Simulation summary

GdSi (gadolinium monosilicide) (Pnma, No. 62) was studied in vdW-DF2, where its formation energy equals -0.6 eV/atom. Within DFT-PBEsol, C14 ScMn2 (P6_3/mmc, No. 194) is found to have a spin moment of Mn of 0.87 μB. Within PBE+D3, barium hexaferrite (BaM) (remark: D3 may have made this false) is found to have a magnetic moment of 0.6 μB/atom. When it is measured, the saturation moment per atom is 0.625 μB (M-type hexaferrite, magnetoplumbite). tetragonal tungsten silicide was studied in vdW-DF2, where its isotropic shear modulus equals 161 GPa, its isotropic Young's modulus equals 371 GPa, its isotropic Poisson's ratio equals 0.149, its elastic constant C11 equals 357 GPa, its elastic constant C12 equals 81.8 GPa and its elastic constant C13 equals 68.5 GPa. In experiments on it, the shear modulus is 204 GPa, the Young's modulus is 467.9 GPa, the Poisson's ratio is 0.15 (single crystal, ultrasonic pulse echo at room temperature), the C11 is 442.8 GPa, the C12 is 121.7 GPa and the C13 is 81 GPa. Within hybrid DFT (HSE06), kagome-staircase nickel orthovanadate is found to have a volume of 11 Å³/atom. In the lab, it shows a volume of 10.65 Å³/atom (diffraction). BaLa2In2S7 (Pbam) (on the r2SCAN structure) was studied in G0W0@r²SCAN, where its calculated band gap equals 2.6 eV. Ir2S3 (diiridium trisulfide) (Pbcn, No. 60) was studied in HSE06+D3, where its calculated least direct gap equals 1.87 eV. Within DFT-PBEsol, LiYF4 (I41/a) is found to have a longitudinal speed of sound of 5.64 km/s, a transverse speed of sound of 2.85 km/s and a Debye temperature of 413 K. Hf3Si2 (P4/mbm) was studied in optB88-vdW, where its lattice constant a equals 7.020 Å and its lattice constant c equals 3.666 Å. As measured, it has a = 6.982 Å (powder, Debye-Scherrer X-ray diffraction). Within LAK, Li2In2SiS6 (Cc, No. 9) is found to have a volume of 23 Å³/atom. In experiments on it, the volume is 21.87 Å³/atom (296 K, diffraction). C14 NbFe2 was studied in r²SCANh, where its spin moment of Nb equals 0.49 μB and its spin moment of Fe equals 2.93 μB. Within r²SCAN+rVV10, CdP4 (P21/c) is found to have a volume of 20 Å³/atom. As measured, CdP4 (P21/c) has a volume of 20.67 Å³/atom (diffraction). Within DFT-PBE, Ga4SnS7 (Pc, No. 7) is found to have a volume of 24 Å³/atom. In experiments on it, the volume is 22.91 Å³/atom (293 K, diffraction). BaHgS2 (Pmc2_1, No. 26) was studied in DFT (r2SCAN), where its cohesive energy equals 3.48 eV per atom. Within DFT (LDA), BaH2 (barium dihydride) (Pnma, No. 62) is found to have a formation energy of -0.7 eV/atom. In experiments on it, the formation enthalpy is -40.9 kcal/mol (298 K). wurtzite cuprous hydride was studied in DFT (LDA), where its bulk modulus equals 141 GPa. In experiments on CuH (P63mc), the bulk modulus is 72.5 GPa (298 K, DAC XRD compression). Within RPBE, BaGa2Si2O8 (C2/c, No. 15) is found to have a calculated least direct gap of 4.05 eV. Within DFT (r2SCAN), Na2MnGe2Se6 (I4/mcm) is found to have a calculated least direct gap of 1.66 eV. Ni2NbSn (Fm-3m) was studied in r²SCAN0, where its formation energy equals -0.2 eV/atom. Within rev-vdW-DF2, EuB6 (europium hexaboride) (Pm-3m, No. 221) is found to have a magnetic moment of 1.0 μB/atom. As measured, it has a net moment of 1 μB/atom. Within HSEsol, K2Sn2S5 (C2/c) is found to have a volume of 26 Å³/atom. marcasite-type iron diselenide (Pnnm, No. 58) was studied in optB88-vdW, where its formation energy equals -0.4 eV/atom. When it is measured, the formation enthalpy is -108.7 kJ/mol (powder, 298.15 K, assessed thermochemical data). Bi2MnTe4 (manganese bismuth telluride) (R-3m, No. 166) was studied in vdW-DF2, Reuss's bound, as under hydrostatic pressure, where its bulk modulus equals 23 GPa. cubic dimagnesium stannide was studied in revPBE, where its formation energy equals -0.2 eV/atom. Experimentally, Mg2Sn (Fm-3m) has a formation enthalpy of -74 kJ/mol, or -0.256 eV/atom (fluorite structure, relative to gray tin).